Within DFT-PBEsol, tetragonal NbCo2Cu [#139] (remark: doubtful) is found to have a c lattice constant of 6.602 Å.
tetragonal CdInGaGeN4 [#82] (uniaxial strain ∥ [100]: -1%) was studied in hybrid DFT (HSE06), where its c lattice constant equals 9.040 Å, its volumetric mass density equals 6.737 g/cm³, its average nearest-neighbor distance equals 1.958 Å, its min. N–1NN distance equals 1.861 Å, its maximum first-shell N–neighbour separation r_max equals 2.247 Å and its strain averaged over the two transverse directions equals 0.403 %.
rhombohedral lead(II) zirconate [#148] was studied in DFT (r2SCAN) (remark: doubtful: two programs disagree under PBEsol), where its c lattice constant equals 19.32 Å and its average of the 6 shortest interatomic distances from the Pb site equals 2.930 Å.
Within r²SCAN+D3(BJ), rhombohedral Zr3S2SeTe3 [#146] (remark: doubtful: two programs disagree under rev-vdW-DF2) is found to have a c lattice constant of 19.21 Å.
Experiment gives unstrained RuIn3 (P42/mnm) a = 6.995, c = 7.236 Å (powder X-ray diffraction). Within hybrid DFT (HSE06), tetragonal RuIn3 [#136] (uniaxial strain ∥ [100]: +1%) is found to have a c lattice constant of 7.231 Å, a volumetric mass density of 8.267 g/cm³, an average nearest-neighbor distance of 2.668 Å, a min. In–1NN distance of 2.652 Å, a maximum first-shell In–neighbour separation r_max of 2.788 Å and a strain averaged over the two transverse directions of -0.341 %.
Within DFT (r2SCAN), rhombohedral TaNb6Co6 [#166] (ε_biax = +1.5% in the (10-10) plane) is found to have a c lattice constant of 26.22 Å, a volumetric mass density of 9.714 g/cm³, an average nearest-neighbor distance of 2.544 Å, a min. Ta–1NN distance of 2.521 Å, a maximum first-shell Ta–neighbour separation r_max of 2.530 Å and an ε_zz (z normal to the (10-10) plane) of -1.057 %.
As measured, unstrained CsPbBr3 (orthorhombic, Pnma) has a density of 4.87 g/cm³ (300 K). Within hybrid DFT (HSE06), tetragonal caesium lead bromide (uniaxial strain ∥ [100]: -2%) is found to have a c lattice constant of 6.046 Å, a volumetric mass density of 4.692 g/cm³, an average nearest-neighbor distance of 3.151 Å, a min. Pb–1NN distance of 2.999 Å, a maximum first-shell Pb–neighbour separation r_max of 3.023 Å and a strain averaged over the two transverse directions of 0.710 %.
trigonal Ag3AlGa2S6 [#159] (uniaxial strain ∥ [11-20]: +2.4%) was studied in DFT (r2SCAN), where its c lattice constant equals 13.64 Å, its volumetric mass density equals 5.012 g/cm³, its average nearest-neighbor distance equals 2.412 Å, its min. Ag–1NN distance equals 2.416 Å, its maximum first-shell Ag–neighbour separation r_max equals 2.784 Å and its strain averaged over the two transverse directions equals -0.724 %.
tetragonal Sc3Cd2In [#123] (ε_biax = -1.2% in the (100) plane) was studied in DFT (r2SCAN), where its c lattice constant equals 10.49 Å, its volumetric mass density equals 5.992 g/cm³, its average nearest-neighbor distance equals 3.048 Å, its min. Cd–1NN distance equals 3.037 Å, its maximum first-shell Cd–neighbour separation r_max equals 3.053 Å and its ε_zz (z normal to the (100) plane) equals 1.808 %.
tetragonal NdPd2Sn2 [#139] (uniaxial strain ∥ [100]: -1%) was studied in DFT-PBEsol, where its c lattice constant equals 10.89 Å, its volumetric mass density equals 8.904 g/cm³, its average nearest-neighbor distance equals 2.789 Å, its min. Nd–1NN distance equals 3.483 Å, its maximum first-shell Nd–neighbour separation r_max equals 3.563 Å and its strain averaged over the two transverse directions equals 0.605 %.
Experiment gives unstrained KNbO3 (orthorhombic, Amm2) a density of 4.617 g/cm³. Within hybrid DFT (HSE06), rhombohedral potassium metaniobate (ε_biax = -1.5% in the (11-20) plane) is found to have a c lattice constant of 6.878 Å, a volumetric mass density of 4.705 g/cm³, an average nearest-neighbor distance of 2.042 Å, a min. Nb–1NN distance of 1.868 Å, a maximum first-shell Nb–neighbour separation r_max of 2.148 Å and an ε_zz (z normal to the (11-20) plane) of 0.997 %.
tetragonal DyCuNiGe2 [#119] (uniaxial strain ∥ [100]: -3%) was studied in DFT-PBEsol, where its c lattice constant equals 10.11 Å, its volumetric mass density equals 9.025 g/cm³, its average nearest-neighbor distance equals 2.495 Å, its min. Dy–1NN distance equals 3.055 Å, its maximum first-shell Dy–neighbour separation r_max equals 3.267 Å and its strain averaged over the two transverse directions equals 0.869 %.
tetragonal LiNbIrAl [#111] (ε_biax = +1.6% in the (100) plane) was studied in DFT (r2SCAN), where its c lattice constant equals 6.170 Å, its volumetric mass density equals 8.834 g/cm³, its average nearest-neighbor distance equals 2.628 Å, its min. Al–1NN distance equals 2.613 Å, its maximum first-shell Al–neighbour separation r_max equals 3.168 Å and its ε_zz (z normal to the (100) plane) equals -1.592 %.
When unstrained Sr3Ti2O7 (Sr3Ti2O7 type, I4/mmm) is measured, a = 3.9, c = 20.38 Å. Ruddlesden–Popper Sr3Ti2O7 (ε_biax = +0.75% in the (100) plane) was studied in hybrid DFT (HSE06), where its c lattice constant equals 20.47 Å, its volumetric mass density equals 5.016 g/cm³, its average nearest-neighbor distance equals 2.115 Å, its min. Sr–1NN distance equals 2.522 Å, its maximum first-shell Sr–neighbour separation r_max equals 2.778 Å and its ε_zz (z normal to the (100) plane) equals -0.438 %.
Within DFT-PBEsol, rhombohedral PtCo3Ni [#160] (uniaxial strain ∥ [010]: +1.5%) is found to have a c lattice constant of 30.43 Å, a volumetric mass density of 12.19 g/cm³, an average nearest-neighbor distance of 2.458 Å, a min. Ni–1NN distance of 2.432 Å, a maximum first-shell Ni–neighbour separation r_max of 2.648 Å and a strain averaged over the two transverse directions of -0.421 %.
monoclinic ordered PtS1.25Te0.75 [#6] was studied in r²SCAN+D3(BJ) (remark: doubtful), where its c lattice constant equals 10.36 Å.
Within DFT (r2SCAN), WAu4 [I4/m] (+2% uniaxial strain along [100]) is found to have a c lattice constant of 4.142 Å, a volumetric mass density of 18.90 g/cm³, an average nearest-neighbor distance of 2.824 Å, a min. W–1NN distance of 2.840 Å, a maximum first-shell W–neighbour separation r_max of 2.903 Å and a strain averaged over the two transverse directions of -0.872 %.
tetragonal ZrTa2C3 [#139] (uniaxial strain ∥ [100]: -1.2%) was studied in DFT (r2SCAN), where its c lattice constant equals 13.62 Å, its volumetric mass density equals 11.64 g/cm³, its average nearest-neighbor distance equals 2.238 Å, its min. Ta–1NN distance equals 2.225 Å, its maximum first-shell Ta–neighbour separation r_max equals 2.269 Å and its strain averaged over the two transverse directions equals 0.273 %.
Within DFT-PBEsol, tetragonal Fe5Co2Pt2Ni [#99] (ε_biax = +1.2% in the (100) plane) is found to have a c lattice constant of 16.79 Å, a volumetric mass density of 11.60 g/cm³, an average nearest-neighbor distance of 2.507 Å, a min. Ni–1NN distance of 2.476 Å, a maximum first-shell Ni–neighbour separation r_max of 2.715 Å and an ε_zz (z normal to the (100) plane) of -0.981 %.
Within DFT-PBEsol, Sc3Ru4Zn [R-3m] (remark: doubtful) is found to have a c lattice constant of 21.61 Å.
As measured, unstrained CuAlO2 (P63/mmc) has a = 2.858, c = 11.293 Å (diffraction). As measured, unstrained CuAlO2 (rhombohedral, R-3m) has a density of 5.104 g/cm³ (X-ray). Within hybrid DFT (HSE06), 2H delafossite copper aluminum dioxide (uniaxial strain ∥ [11-20]: +2.4%) is found to have a c lattice constant of 11.28 Å, a volumetric mass density of 5.014 g/cm³, an average nearest-neighbor distance of 1.873 Å, a min. Cu–1NN distance of 1.865 Å, a maximum first-shell Cu–neighbour separation r_max of 1.865 Å and a strain averaged over the two transverse directions of -0.389 %.
In the lab, unstrained TaSe2 (3R, R-3m) shows a = 3.428, c = 19.1 Å (phase reported at Ta excess x 0.03-0.25). In the lab, unstrained TaSe2 (CdCl2 type, R-3m) shows a density of 8.593 g/cm³ (powder, X-ray density). Within r²SCAN+D3(BJ), rhombohedral tantalum(IV) selenide [#166] (uniaxial strain ∥ [1-100]: +2.4%) is found to have a c lattice constant of 19.14 Å, a volumetric mass density of 8.241 g/cm³, an average nearest-neighbor distance of 2.594 Å, a min. Ta–1NN distance of 2.594 Å, a maximum first-shell Ta–neighbour separation r_max of 2.605 Å and a strain averaged over the two transverse directions of -0.422 %.
In experiments on unstrained AuCu (tetra-auricupride, P4/mmm), the density is 15.03 g/cm³. In experiments on unstrained AuCu (P4/mmm), a = 2.8, c = 3.67 Å (diffraction). Within DFT (r2SCAN), L10 AuCu [#123] (ε_biax = -3% in the (100) plane) is found to have a c lattice constant of 3.451 Å, a volumetric mass density of 14.95 g/cm³, an average nearest-neighbor distance of 2.681 Å, a min. Au–1NN distance of 2.681 Å, a maximum first-shell Au–neighbour separation r_max of 3.026 Å and an ε_zz (z normal to the (100) plane) of 5.860 %.
monoclinic carbon dioxide [#15] (external pressure of 3 GPa) was studied in r²SCAN+D3(BJ) (remark: doubtful), where its c lattice constant equals 4.753 Å and its ΔV/V equals -18.92 %.
BaLiSi [P63/mmc] was studied in DFT-PBEsol (remark: doubtful), where its c lattice constant equals 8.520 Å.
As measured, unstrained Cu2HgGeS4 (low-temperature tetragonal, I-42m) has a density of 5.5339 g/cm³ (calculated from X-ray cell). As measured, unstrained Cu2HgGeS4 (stannite, I-42m) has a = 5.49, c = 10.55 Å (300 K). stannite Cu2HgGeS4 [I-42m] (+2% biaxial strain in the (100) plane) was studied in hybrid DFT (HSE06), where its c lattice constant equals 10.81 Å, its volumetric mass density equals 5.356 g/cm³, its average nearest-neighbor distance equals 2.312 Å, its min. Hg–1NN distance equals 2.568 Å, its maximum first-shell Hg–neighbour separation r_max equals 2.568 Å and its ε_zz (z normal to the (100) plane) equals -2.421 %.
tetragonal La2AsPO8 [#82] (uniaxial strain ∥ [100]: +1%) was studied in hybrid DFT (HSE06), where its c lattice constant equals 11.83 Å, its volumetric mass density equals 5.509 g/cm³, its average nearest-neighbor distance equals 1.762 Å, its min. P–1NN distance equals 1.547 Å, its maximum first-shell P–neighbour separation r_max equals 1.548 Å and its strain averaged over the two transverse directions equals -0.380 %.
In experiments on unstrained CaTiO3 (perovskite, Pnma), the density is 4 g/cm³ (specific gravity). In experiments on unstrained CaTiO3 (tetragonal, I4/mcm), a = 5.498, c = 7.783 Å (high-temperature phase, between 1498 and 1634 K). Within hybrid DFT (HSE06), tetragonal calcium titanium trioxide [#140] (uniaxial strain ∥ [100]: +0.8%) is found to have a c lattice constant of 7.739 Å, a volumetric mass density of 4.034 g/cm³, an average nearest-neighbor distance of 2.039 Å, a min. Ca–1NN distance of 2.438 Å, a maximum first-shell Ca–neighbour separation r_max of 2.702 Å and a strain averaged over the two transverse directions of -0.188 %.
As measured, unstrained ScAuAl (P-62c) has a = 7.229, c = 7.242 Å (single crystal, 295 K, single-crystal X-ray diffraction). hexagonal ScAuAl [#190] (ε_biax = +1.6% in the (10-10) plane) was studied in DFT-PBEsol (remark: doubtful: the k-mesh, or the interpolation on it, may be too coarse), where its c lattice constant equals 7.556 Å, its min. Sc–1NN distance equals 2.844 Å and its maximum first-shell Sc–neighbour separation r_max equals 3.222 Å.
trigonal Ga3AlPAs3 [#156] (ε_biax = -1% in the (10-10) plane) was studied in DFT (r2SCAN), where its c lattice constant equals 12.92 Å, its volumetric mass density equals 4.680 g/cm³, its average nearest-neighbor distance equals 2.403 Å, its min. P–1NN distance equals 2.356 Å, its maximum first-shell P–neighbour separation r_max equals 2.405 Å and its ε_zz (z normal to the (10-10) plane) equals 0.566 %.
tetragonal BaPtCdGa2 [#119] was studied in DFT (r2SCAN) (remark: doubtful), where its c lattice constant equals 10.90 Å.
Within hybrid DFT (HSE06), tetragonal Ca2HfTiO6 [#87] (uniaxial strain ∥ [100]: +1.6%) is found to have a c lattice constant of 7.930 Å, a volumetric mass density of 5.536 g/cm³, an average nearest-neighbor distance of 2.058 Å, a min. Ti–1NN distance of 1.931 Å, a maximum first-shell Ti–neighbour separation r_max of 1.968 Å and a strain averaged over the two transverse directions of -0.390 %.